First-principles data

alumotantite (AlTaO₄), -0.8% (010) biaxial strain by MACE-MPA-0 (machine-learned potential) → volume 10.2 Å³/atom; vs measured: unstrained AlTaO4 (Pbcn): volume = 10.06 Å³/atom (diffraction)
tungsten molybdenum selenide (WMoSe₄), two-dimensional (2D) nanosheet by MACE-MPA-0 (machine-learned potential) (remark: without LO-TO splitting) → top optical phonon 316 cm-1
intermetallic Mo₂Co (Fm3̄m, #225) by revPBE (remark: not the ground state) → density of states within about 0.2 eV of the Fermi level 1.341 states/eV per atom, mean Fermi velocity 3.284 10⁵ m/s, spin polarisation near the Fermi level 2.70 %
artroeite (H₂PbAlO₂F₃), -2.4% (001) biaxial strain by PBE → lattice constant a 4.927 Å, lattice constant b 6.318 Å, lattice constant c 7.037 Å, density 5.364 g/cm³, mean distance to the nearest neighbour 1.472 Å, shortest distance from O to its first shell of neighbours 0.984 Å; vs measured: H2PbAlO2F3 (P-1): a = 6.27, b = 6.821, c = 5.057 Å (X-ray diffraction, on the paper's own axes); unstrained H2PbAlO2F3 (artroeite, P-1): density = 5.36 g/cm³ (single crystal, specific gravity)
strontium magnesium tungsten oxide (Sr₂MgWO₆) (I4/m, #87), +1% (001) biaxial strain by PET-OMat-S (machine-learned potential) → energy relative to the unstrained cell 1.705 meV/atom, mean in-plane stress, positive in tension 2.089 GPa
strontium tin oxide (SrSnO₃) (R3̄, #148), uniaxial strain ε = -1% along [0001] by PBEsol → volume 14.6 Å³/atom; vs measured: unstrained SrSnO3 (Pnma): volume = 13.13 Å³/atom (diffraction)
scandium aluminum nitride (Sc₃AlN₄) (C2/m, #12) by PBEsol (remark: doubtful: the gap is so narrow that the bands may be inverted) → hole mass (harmonic mean over directions) 0.397 m_e
PHF₂ (P2₁2₁2₁, #19), at p = 6 GPa by r2SCAN+D3(BJ) → volume 9.7 Å³/atom
yttrium thallium arsenide (Y₂TlAs₃) (P6̄m2, #187) by PBE → density of states within about 0.2 eV of the Fermi level 0.323 states/eV per atom
lead zirconium titanium oxide (Pb₂ZrTiO₆) (Amm2, #38) by MACE-MPA-0 (machine-learned potential) (remark: doubtful: it relaxed to a cell whose proportions differ from the given one's by over 8%) → volume 14.9 Å³/atom
hafnium sulfide (HfS₂) (Fd3̄m, #227) by r2SCAN → volume 23.0 Å³/atom
tin fluoride (SnF₄) (I4/mmm, #139) by r2SCAN+D3(BJ) → volume 12.8 Å³/atom; vs measured: volume = 13.01 Å³/atom (diffraction)
SnSiGe₂O₈ (P1̄, #2), -0.5% (001) biaxial strain by BLYP → mean electron mass 0.22 m_e
Cd3SSeTe (Cc) by Stillinger-Weber (force field) → bulk modulus 51 GPa
intermetallic MnCoSn₂ (Fm3̄m, #225), -0.8% (111) biaxial strain by WC (remark: not the ground state) → net moment 0.74 μB/atom
barium strontium titanium oxide (BaSrTi₂O₆) (Pm, #6), -1.2% (001) biaxial strain by PBEsol → mean electron mass 0.72 m_e
TiNiGe2 (Pmn21) by SevenNet-0 (machine-learned potential) (remark: doubtful: it relaxed to a cell whose proportions differ from the given one's by over 8%) → volume 14.8 Å³/atom
magnesium chloride (MgCl₂) (P4₂/mnm, #136), -1% (001) biaxial strain by PBEsol → hole mass (harmonic mean over directions) 1.498 m_e
Ti2TaNbCo8 (R3m), at 7.5 GPa by PBE → density of states within about 0.4 eV of the Fermi level 1.412 states/eV per atom
zirconium molybdenum selenide (ZrMoSe₄) (P6̄m2, #187) by r2SCAN+rVV10 → volume 23.0 Å³/atom
WTeSe, two-dimensional (2D) nanosheet, +0.75% equibiaxial in-plane strain by PET-OMat-S (machine-learned potential) → lowest optical phonon at the zone centre (negative if imaginary) 76.46 cm⁻¹
AlB₃N₄ (P3m1, #156) by HSE06 → calculated smallest direct gap 6.385 eV
Cr₂CN (R3̄m, #166), opposite spins on successive (112̄0) layers by PBE → net moment 0.01 μB/atom
Li₂CdGeO₄ (C2/m, #12) by PBEsol → lowest optical phonon at the zone centre (negative if imaginary) 108.6 cm⁻¹
HfTiSi2 (Pmn21), +2% uniaxial strain along [100] by PBEsol → longest distance from Hf to its first shell of neighbours 2.868 Å, mean transverse strain -0.558 %
wurtzite AlN (P63mc), -4.5% uniaxial strain along [11-20] by PBE (remark: without LO-TO splitting) → top optical phonon 722 cm-1; vs measured: AlN (F-43m): highest zone-centre phonon = 646 cm⁻¹ (film, infrared spectroscopic ellipsometry)
intermetallic Ta₂MoLi (Fm3̄m, #225) by PBE (remark: doubtful) → mean Fermi velocity 3.672 10⁵ m/s
intermetallic CoAl (R3̄m, #166) by LDA (VWN) → density of states within about 0.2 eV of the Fermi level 0.907 states/eV per atom, mean Fermi velocity 2.585 10⁵ m/s, spin polarisation near the Fermi level -39.50 %, largest spin moment on one atom 1.314 μB
perovskite RbMnF₃ (Pm3̄m, #221), -4.5% (001) biaxial strain by PBEsol → density 4.586 g/cm³, mean distance to the nearest neighbour 2.220 Å, shortest distance from Mn to its first shell of neighbours 2.017 Å, longest distance from Mn to its first shell of neighbours 2.196 Å, strain normal to the (001) plane 3.966 %; vs measured: unstrained RbMnF3 (Pm-3m): density = 4.3 g/cm³ (298 K, X-ray density)
lime (CaO), (001) plane strained biaxially by +3%, remaining dimensions unchanged by PBE → energy relative to the unstrained cell 17.53 meV/atom, mean in-plane stress, positive in tension 6.358 GPa
Sr₂GeMnO₆ (P3̄m1, #164), at p = 1.5 GPa by PBEsol (remark: not the ground state) → lattice constant a 5.405 Å, lattice constant c 4.810 Å, density 5.442 g/cm³, mean distance to the nearest neighbour 2.056 Å, shortest distance from Mn to its first shell of neighbours 1.893 Å, longest distance from Mn to its first shell of neighbours 1.893 Å
lutetium scandium gallium nitride (LuScGa₆N₈) (C2/m, #12) by r2SCAN → mean distance from the Lu site to its 6 nearest neighbours 2.243 Å